DFT results

Al5N2P2As (R3m) by DFT (PBEsol) → lattice parameter along the a axis 3.569 Å, c-axis lattice parameter 44.87 Å, volumetric mass density 3.016 g/cc, avg. NN distance rNN 2.117 Å, minimum interatomic distance 1.884 Å
sulvanite-type Cu3TaS4, sulfur-site iodine (I_S), 1 in 16 by DFT (PBEsol) → lattice parameter along the a axis 5.446 Å, average nearest-neighbor distance at the 4-coordinate dopant site 2.733 Å
Cu2ZrP2 (P-3m1) by DFT (PBEsol) → lattice parameter along the a axis 3.772 Å, c-axis lattice parameter 6.082 Å, volumetric mass density 6.210 g/cc, avg. NN distance rNN 2.349 Å, minimum interatomic distance 2.270 Å
Sc5InN6 (C2/m) by DFT (PBE) → lattice parameter along the a axis 16.65 Å, lattice parameter b 3.219 Å, c-axis lattice parameter 5.565 Å, volumetric mass density 4.997 g/cc, avg. NN distance rNN 2.240 Å, interaxial angle β in the conventional cell 109.3 °
CdHgTe2 (R3m) by DFT (PBEsol) → lattice parameter along the a axis 4.604 Å, c-axis lattice parameter 45.01 Å
SnS (Pnma) by DFT (PBEsol) → lattice parameter along the a axis 11.14 Å, lattice parameter b 3.988 Å, c-axis lattice parameter 4.229 Å, volumetric mass density 5.332 g/cc, avg. NN distance rNN 2.626 Å, minimum interatomic distance 2.626 Å [observed: a = 11.19, b = 3.98, c = 4.33 Å (295 K, synchrotron powder XRD, on the paper's own axes), density = 5.08 g/cm³ (288 to 298 K)]
SnSi3C2Ge2 (P3m1), tin-site indium (In_Sn), 1 in 4 by r2SCAN meta-GGA → lattice parameter along the a axis 3.587 Å, c-axis lattice parameter 12.12 Å, average nearest-neighbor distance at the 3-coordinate dopant site 2.232 Å, relative change in mean atomic volume -0.419 %
hexagonal ReB2 (P6_3/mmc), rhenium-site tungsten (W_Re), 1 in 8 by DFT (PBE) → lattice parameter along the a axis 2.912 Å, c-axis lattice parameter 7.528 Å, average nearest-neighbor distance at the 8-coordinate dopant site 2.273 Å, relative change in mean atomic volume 0.540 %
GeSb2Se4 (R3m), I substituting for Se (next to 6 Sb), 25% I by rev-vdW-DF2 → lattice parameter along the a axis 3.909 Å, c-axis lattice parameter 43.57 Å, average nearest-neighbor distance at the 6-coordinate dopant site 3.422 Å, relative change in mean atomic volume 5.641 %
SrAg2Si2 (I4/mmm) by r2SCAN meta-GGA → lattice parameter along the a axis 4.390 Å, c-axis lattice parameter 10.48 Å [observed: a = 4.383, c = 10.464 Å (X-ray powder diffraction)]
RhPtO4 (Cmmm) by DFT (PBE) → lattice parameter along the a axis 6.423 Å, lattice parameter b 6.474 Å, c-axis lattice parameter 3.159 Å
Mg3S2Se (P3m1), P substituting for S (site 2 of 2), 1 in 8 by r2SCAN meta-GGA → lattice parameter along the a axis 4.064 Å, c-axis lattice parameter 10.06 Å, average nearest-neighbor distance at the 4-coordinate dopant site 2.540 Å, relative change in mean atomic volume 1.069 %
GaInN2 (P3m1), indium-site lead (Pb_In), 1 in 9 by DFT-LDA → lattice parameter along the a axis 3.327 Å, c-axis lattice parameter 5.492 Å, average nearest-neighbor distance at the 4-coordinate dopant site 2.180 Å, relative change in mean atomic volume 1.237 %
YBiAl2O6 (R32) by DFT (PBE) → lattice parameter along the a axis 5.362 Å, c-axis lattice parameter 12.93 Å
Sn2GeSiO8 (P2) by r2SCAN meta-GGA → lattice parameter along the a axis 4.506 Å, lattice parameter b 5.448 Å, c-axis lattice parameter 4.907 Å
NbSn2Se6 (C2/m) by PBE+D3(BJ) → lattice parameter along the a axis 13.53 Å, lattice parameter b 3.694 Å, c-axis lattice parameter 8.959 Å, volumetric mass density 6.075 g/cc, avg. NN distance rNN 2.646 Å, interaxial angle β in the conventional cell 101.0 °
ZnCdGeSiO6 (R3), Ga substituting for Si, 1 in 4 by r2SCAN meta-GGA → lattice parameter along the a axis 4.994 Å, c-axis lattice parameter 14.38 Å, average nearest-neighbor distance at the 6-coordinate dopant site 1.975 Å, relative change in mean atomic volume 1.327 %
ZrPbSiO6 (P2) by DFT (PBEsol) → lattice parameter along the a axis 5.676 Å, lattice parameter b 6.418 Å, c-axis lattice parameter 5.807 Å, volumetric mass density 3.719 g/cc, avg. NN distance rNN 1.779 Å, average distance from Pb to its 4 nearest neighbors 2.041 Å
C15 ZrCo2, cobalt-site iron (Fe_Co), 1 in 16 by r2SCAN meta-GGA (remark: doubtful: the cells may be in different spin or electronic states, so their differences needn't come from the stated change) → lattice parameter along the a axis 6.956 Å, average nearest-neighbor distance at the 6-coordinate dopant site 2.445 Å, relative change in mean atomic volume 5.256 %
6H-SiC (P63mc), B substituting for C (site 3 of 3), 1 in 24 by r2SCAN meta-GGA → lattice parameter along the a axis 3.084 Å, c-axis lattice parameter 15.19 Å, average nearest-neighbor distance at the 4-coordinate dopant site 1.945 Å, relative change in mean atomic volume 0.940 %
TiVO4 (P-42_1m) by DFT (PBEsol) → lattice parameter along the a axis 4.558 Å, c-axis lattice parameter 5.764 Å
MnAl2Te4 (I-42m) by DFT (PBE) → lattice parameter along the a axis 5.986 Å, c-axis lattice parameter 12.57 Å
Zr5TiN6 (Pmmm), zirconium-site hafnium (Hf_Zr) (site 1 of 3), 1 in 10 by r2SCAN meta-GGA → lattice parameter along the a axis 3.205 Å, lattice parameter b 4.535 Å, c-axis lattice parameter 9.617 Å, average nearest-neighbor distance at the 6-coordinate dopant site 2.225 Å, relative change in mean atomic volume -0.420 %
orthorhombic SrHfO3 (Pnma) by DFT (PBEsol) → lattice parameter along the a axis 5.760 Å, lattice parameter b 8.103 Å, c-axis lattice parameter 5.725 Å, volumetric mass density 7.809 g/cc, avg. NN distance rNN 2.156 Å, minimum interatomic distance 2.069 Å [observed: a = 4.069 Å (perovskite, pseudocubic cell, on the paper's own axes), density = 7.6 g/cm³ (orthorhombic perovskite)]